Formula & Space group & System & measured & Theory & Remark & Result \\
\hline
MoP2 & Cmc21 & - & band gap = 0 eV (orthorhombic Cmc21, metallic, no gap) & r²SCAN & - & computed band gap 0.00 eV \\
LaSiTe3 & P21/c & - & - & r²SCAN+rVV10 & - & average volume per atom 32.1 Å³ per atom \\
Sr2Lu6O11 & P1 & - & - & r²SCAN & - & magnetic moment per atom 0.00 Bohr magnetons per atom \\
CrCuGa & P6$_{3}$/mmc & - & - & r²SCAN & - & computed band gap 0.00 eV \\
tetragonal Na$_{3}$PS$_{4}$ & - & - & Na3PS4 (cubic, I-43m): density = 2.2 g/cm³ (approximate value) & r²SCAN & - & ρ 2.22 g/cm3; energy relative to competing phases -46 meV per atom; cohesive energy 3.36 eV/atom \\
K2La2USe5 (potassium lanthanum uranium selenide) & No. 166 & - & - & r²SCAN & the magnetic order is undecided & magnetic moment per atom 0.30 Bohr magnetons per atom \\
NaLiTl2Se4 & I-4 & - & - & HSE06 & - & computed minimum vertical gap between the valence and conduction bands 1.61 eV \\
Hf$_{2}$Ga$_{3}$ & Fdd2 & - & - & PBE & - & rigidity modulus 64 GPa; E-modulus 163 GPa \\
NaTiCl$_{3}$ & Pnma & - & - & r²SCAN+U+rVV10 & - & magnetic moment per atom 0.40 Bohr magnetons per atom \\
RbKPtC$_{2}$ & P-3m1 & - & - & r²SCAN+rVV10 & - & average volume per atom 24.5 Å³ per atom \\
Cs3NiCl5 & I4/mcm & - & - & r²SCAN+U & - & E$_{f}$ -1.81 eV/atom \\
AgCoF5 & C2/c & - & volume = 13.41 Å³/atom (293 K, diffraction) & r²SCAN+U & - & average volume per atom 13.7 Å³ per atom \\
Rb2FeVO5 & P21 & - & - & r²SCAN & - & ρ 3.46 g/cm3; cohesive energy 5.01 eV/atom \\
Sr2MnCuSi2 & P4/nmm & - & - & r²SCAN & - & E$_{f}$ -0.40 eV/atom \\
NaLi2FeF6 & P-31c & - & - & r²SCAN+U & - & E$_{f}$ -2.91 eV/atom \\
TlPb2Br5 & I4/mcm & - & - & PBE & - & computed minimum vertical gap between the valence and conduction bands 3.08 eV \\
Si9P4H18 & R3 & - & - & r²SCAN & - & E$_{f}$ -0.03 eV/atom \\
Cs2HgNi2S4 & Fmmm & - & - & HSE06 & - & computed band gap 1.84 eV \\
TaHg & Pm-3m & treated as non-magnetic & - & r²SCAN & - & average volume per atom 18.7 Å³ per atom \\
CrSClO4 & I-4m2 & - & - & a learned potential, harmonic, on a structure that the potential relaxed and DFT didn't & - & minimum optical mode frequency at Γ from a machine-learning force field (MLFF, imaginary modes negative) 42 cm⁻¹; MLIP highest zone-center phonon frequency without the non-analytical correction 1127 cm⁻¹; phonon ω$_{min}$ over cell-doubling q (ML potential, < 0 if imaginary) 41 cm⁻¹; phonon ω$_{max}$ (MLIP) 1230 cm⁻¹ \\
FeNi$_{4}$Al$_{3}$ & Im-3m & - & - & r²SCAN & - & highest magnetic moment on any atom 3.04 μ_B; J$_{s}$ 0.00 T; unsigned degree of spin polarisation at E$_{F}$ 0.0 %; energy advantage of parallel spin alignment over the best alternative arrangement -116 meV per magnetic atom \\
AgRhF$_{6}$ & P-1 & - & - & r²SCAN & - & ρ 5.01 g/cm3; energy relative to competing phases -50 meV per atom; cohesive energy 3.29 eV/atom \\
LiMn$_{3}$Pt$_{2}$Sn$_{3}$ & Imm2 & - & - & r²SCAN & - & computed band gap 0.00 eV \\
Sr2(HSO4)2(SO4) & C2/c & - & - & DD-r²SCANH with spin-orbit coupling & - & excess of the smallest direct bandgap over the fundamental bandgap at the DD-r2SCANH level 0.02 eV \\